Computed values

r2SCAN+D4 gives Ga2CdGe2Te2Br2 in P-3m1 a volume of 28.5 Å³ per atom.
DFT (LDA) predicts that intermetallic Mg2PdIn in F-43m has a volume of 17.3 Å³ per atom.
r2SCAN+rVV10 gives intermetallic Ba3NbBi5 in P6_3/mcm a volume of 33.9 Å³ per atom.
Measurements on SnWO4 (Pnna) find a volume of 13.65 Å³/atom (diffraction). DFT-HSE06 predicts that SnWO4 in Cc has a volume of 13.9 Å³ per atom.
r2SCAN+rVV10 gives the potassium lithium thorium phosphide K3Li2Th3P4 in P-3m1 a volume of 29.8 Å³ per atom.
r2SCAN+rVV10 predicts that K2LiB3F12 in P-3c1 has a volume of 13.3 Å³ per atom.
DFT-PBE predicts that intermetallic Na3Li2Bi4 in I4/mmm has a volume of 26.5 Å³ per atom.
DFT-r2SCAN predicts that KOsO3N in Cc has a volume of 17.4 Å³ per atom.
DFT-r2SCAN predicts that intermetallic Hf6Al7 in R-3m has a volume of 18.2 Å³ per atom.
DFT-r2SCAN gives BaHf2O5 in Cmmm a volume of 14.1 Å³ per atom.
DFT-r2SCAN gives CuZn2InO4 in P-3m1 a volume of 12.7 Å³ per atom.
When BaSiN2 (Cmce) is measured, the volume is 15.09 Å³/atom (150 K, diffraction). DFT-r2SCAN predicts that BaSiN2 in Cmce has a volume of 15.2 Å³ per atom.
r2SCAN+rVV10 predicts that Ba2RhH4 in I4/mmm has a volume of 16.1 Å³ per atom.
DFT-HSE06 gives Ga2CdSiAs4 in I-42m a volume of 23.5 Å³ per atom.
r2SCAN+rVV10 predicts that Cs2Ga2I3Br3 in R3m has a volume of 42.6 Å³ per atom.
DFT-r2SCAN predicts that K4TeO5 in I4 has a volume of 17.9 Å³ per atom.
DFT-r2SCAN predicts that the magnesium iridium hydride Mg2IrH7 in Fm-3m has a volume of 7.3 Å³ per atom.
DFT-r2SCAN gives Ca6GeN2Se in Cmmm a volume of 21.7 Å³ per atom.
r2SCAN+rVV10 predicts that Li2ZnSb in F-43m has a volume of 18.5 Å³ per atom.
In the lab, CoTe2 (Pnnm) shows a volume of 21.60 Å³/atom (diffraction). DFT-r2SCAN gives pyrite-type cobalt ditelluride a volume of 21.6 Å³ per atom.
r2SCAN+rVV10 predicts that CsPbClF2 in Cm has a volume of 26.8 Å³ per atom.
HSE06+D3 gives In3AsSe2S in R3m a volume of 25.7 Å³ per atom.
r2SCAN+rVV10 predicts that Sr5Cd2Se7 in C2/m has a volume of 28.1 Å³ per atom.
r2SCAN+rVV10 predicts that potassium tetrabromoplatinate(II) in P4/mmm has a volume of 32.5 Å³ per atom.